Calculated properties

antiperovskite Sr$_3$PbO in #221 was studied in DFT-r2SCAN, where its enthalpy of formation equals -1.69 eV atom⁻¹. Within DFT-PBEsol, rhombohedral LaMnO$_3$ (spin-polarized, FM) is found to have an enthalpy of formation of -2.74 eV atom⁻¹. Experiment gives LaMnO3 (Pnma) a formation enthalpy of -1425 kJ/mol (298.15 K, experimental standard enthalpy).